Q: What does DFT-LDA give for Ni$_{3}$Mn (Pm$\bar{3}$m) (-0.8% biaxial strain in the (110) plane)?
A: The volume is 10.2 Å^3/atom.
As measured, unstrained Ni3Mn (Pm-3m) has a volume of 11.60 Å³/atom (diffraction).

Q: What does DFT (PBE) give for Al$_{2}$GaP$_{3}$ (P3m1)?
A: The volume is 20.9 Å^3/atom.

Q: What does GFN1-xTB (tight binding) give for 2H-Si$_{0.5}$Ge$_{0.5}$ (+2% biaxial strain in the (0001) plane)?
A: The volume is 23.9 Å^3/atom.

Q: What does DFT (PBE) give for AgSr$_{2}$O$_{4}$ (I4/mmm) (+0.5% uniaxial strain along [100])?
A: The volume is 15.0 Å^3/atom.

Q: What does GFN1-xTB (tight binding) give for NiCo$_{3}$Si$_{4}$ (R3) (at 6 GPa)?
A: The volume is 11.3 Å^3/atom.

Q: What does DFT (PBEsol) give for Ca3Ag3As2P (P3)?
A: The volume is 20.1 Å^3/atom.

Task: estimate the DFT (PBE) result for TiZrPb$_{2}$O$_{6}$ (I4mm) (-0.8% biaxial strain in the (001) plane).
Answer: volume 13.9 Å^3/atom

Task: estimate the rSCAN result for CrSi2 (P6422) (-1.2% uniaxial strain along [0001]).
Answer: volume 11.6 Å^3/atom
Experiment gives unstrained CrSi2 (P6422) a volume of 12.02 Å³/atom (diffraction).

Q: What does DFT (PBE) give for RhV$_{3}$Si$_{2}$Ge (Pnma)?
A: The volume is 14.0 Å^3/atom.

Q: What does DFT (PBEsol) give for SrAl2PbO6 (P4/mmm) (at 8 GPa)?
A: The volume is 10.3 Å^3/atom.

Task: estimate the DFT (PBEsol) result for ScLuSi$_{2}$O$_{7}$ (C2) (at 4 GPa).
Answer: volume 11.7 Å^3/atom

Q: What does DFT (PBE) give for rutile SnO2 (P42/mnm)?
A: The volume is 13.0 Å^3/atom.
Experiment gives it a volume of 11.92 Å³/atom (diffraction).